First-principles data

rhombohedral GaIn3O6 (space group No. 148), R-3 order with 12% unlike pairs
functional: r2SCAN0
theoretical electronic band gap: 4.09 eV

monoclinic WMoGe2 (space group No. 4)
functional: DFT (LDA)
D(E) averaged from about 0.2 eV below to about 0.2 eV above E_F: 0.656 states/eV per atom

rhombohedral Al3GaSb4 (space group No. 160), -1.5% biaxial strain in the (0001) plane
functional: DFT-PBE
theoretical lowest direct bandgap: 0.596 eV

rhombohedral YGaN2 (space group No. 160)
functional: DFT-PBEsol
second-order elastic constant C13: 87.16 GPa
second-order elastic constant C33: 271.1 GPa
second-order elastic constant C44: 3.67 GPa
Poisson's ratio from the Hill-averaged bulk and shear moduli: 0.415

AgTiS2 (space group R3m), on the lattice of AgZrS2
functional: DFT-r2SCAN
magnetization M: 0.25 μ_B/atom

hexagonal NiO (space group No. 194)
functional: DFT-r2SCAN
max. atomic spin moment m_s: 1.545 μB
measured: NiO (Fm-3m): ordered moment = 2.2 μB (for Ni, 300 K, magnetic X-ray scattering)

orthorhombic Al2GaP3 (space group No. 36), Cmc21 order with 56% unlike pairs
functional: MACE-MPA-0 (machine-learned potential)
formation energy per atom: -0.56 eV/atom

Ta2W2Se5Te3 (space group P3m1), +3% biaxial strain in the (0001) plane
functional: r2SCAN+rVV10
remark: doubtful: the average over energy may be far from the value at the Fermi level itself, and can even change the other way
D(E) averaged from about 0.4 eV below to about 0.4 eV above E_F: 0.366 states/eV per atom

monoclinic TiHfY2O7 (space group No. 8)
functional: MACE-MPA-0 (machine-learned potential)
lowest ω_opt(Γ) (< 0 if imaginary): 93.37 cm-1

monoclinic GaIn3N4 (space group No. 12), +1.6% biaxial strain in the (001) plane
functional: GLLB-SC
average electron effective mass: 0.09 m0

hexagonal MoWSe4 (space group No. 187)
functional: optB88-vdW
lowest ω_opt(Γ) (< 0 if imaginary): 20.38 cm-1

trigonal Al2Ni (space group No. 164)
functional: EAM (force field)
remark: doubtful: it relaxed to a cell whose proportions differ from the given one's by over 8%
V/N: 14.8 Å³ per atom

orthorhombic GaIn2ScN4 (space group No. 65), +1.5% uniaxial strain along [001]
functional: DFT-PBE
longest N–X distance (X = first-shell neighbor): 2.385 angstrom
avg. transverse strain ε_T: -0.455 %

trigonal ZnPb2SeTe2 (space group No. 156), at 1.5 GPa
functional: DFT (LDA)
V/N: 26.6 Å³ per atom

orthorhombic CoFe5Mn2 (space group No. 38)
functional: MEAM (force field)
G_VRH: 76.17 GPa
Young's modulus E in the Hill approximation: 199.1 GPa

MoTaTe4 (space group P-6m2), +1% biaxial strain in the (0001) plane
functional: rev-vdW-DF2
perpendicular strain ε_⊥ along the (0001) normal: -0.717 %

CaPbZr2S6 (space group Pmm2)
functional: DFT-PBEsol
formation energy per atom: -1.32 eV/atom

BaCuRuAs2 (space group I-4m2), +1% biaxial strain in the (001) plane
functional: DFT-r2SCAN
D(E) averaged from about 0.2 eV below to about 0.2 eV above E_F: 0.657 states/eV per atom
E(ε) − E(0): 1.251 meV atom⁻¹
direction-averaged in-plane stress σ_ip (positive for tension): 0.979 GPa

cubic In3AlP4 (space group No. 215)
functional: PBE+D3
formation energy per atom: -0.34 eV/atom

trigonal CrZrHfN3 (space group No. 156), -0.75% uniaxial strain along [1-100]
functional: PET-OMat-S (machine-learned potential)
E(ε) − E(0): 0.635 meV atom⁻¹
uniaxial stress (tension positive): -2.564 GPa

cubic perovskite SnCaO3
functional: optB88-vdW
bulk elastic modulus: 140 GPa
measured: SnCaO3 (GdFeO3-type perovskite, Pnma): bulk modulus = 163 GPa (isothermal, from high-pressure compression)

SnO2, freestanding sheet
functional: DFT-PBE
mean 2D Young's modulus: 110.5 N/m

PbSiGe2 (space group P3m1)
functional: DFT-PBE
formation energy per atom: 0.25 eV/atom

monoclinic Al8P3As5 (space group No. 3)
functional: MACE-MPA-0+D3(BJ) (machine-learned potential)
G_VRH: 37.99 GPa
Young's modulus E in the Hill approximation: 100.4 GPa
Poisson's ratio from the Hill-averaged bulk and shear moduli: 0.322
H_V (empirical estimate): 5.736 GPa
longitudinal wave velocity of the polycrystalline aggregate: 6.653 km/s
isotropic aggregate V_S: 3.410 km/s

hexagonal NiRb6O4 (space group No. 186)
functional: DFT-r2SCAN
max. atomic spin moment m_s: 1.620 μB

monoclinic Cd4SeTe3 (space group No. 8), -1.2% biaxial strain in the (100) plane
functional: PET-OMat-S (machine-learned potential)
E(ε) − E(0): 2.165 meV atom⁻¹
direction-averaged in-plane stress σ_ip (positive for tension): -0.833 GPa

orthorhombic SnGe (space group No. 44), -0.5% biaxial strain in the (001) plane
functional: DFT-PBE
a: 4.365 angstrom
b-axis length: 13.05 angstrom
unit-cell parameter c: 6.247 angstrom
density: 5.358 g/cm^3
mean nearest-neighbour distance: 2.592 angstrom
shortest Sn–X distance (X in the first shell): 2.682 angstrom

B5NP4 (space group Cm), -1% uniaxial strain along [010]
functional: GFN1-xTB (tight binding)
V/N: 10.5 Å³ per atom

cubic BP, +2.4% biaxial strain in the (110) plane
functional: DFT-PBEsol
lowest ω_opt(Γ) (< 0 if imaginary): 759.8 cm-1
average high-frequency dielectric constant: 9.389
polarization-averaged long-wavelength refractive index: 3.064
measured: unstrained BP (F-43m): refractive index = 3.3 (at 496 nm, 298 K, Brewster angle); unstrained BP (zincblende, F-43m): electronic permittivity = 8.6

Ga6PAs5 (space group P3m1)
functional: DFT-PBEsol
V/N: 22.2 Å³ per atom

orthorhombic Co5Ru (space group No. 38), -3% biaxial strain in the (100) plane
functional: DFT-PBEsol
magnetization M: 1.05 μ_B/atom

orthorhombic TiZr2HfO8 (space group No. 25)
functional: DFT-r2SCAN
remark: doubtful: it includes the strain energy of another functional's geometry
formation energy per atom: -3.56 eV/atom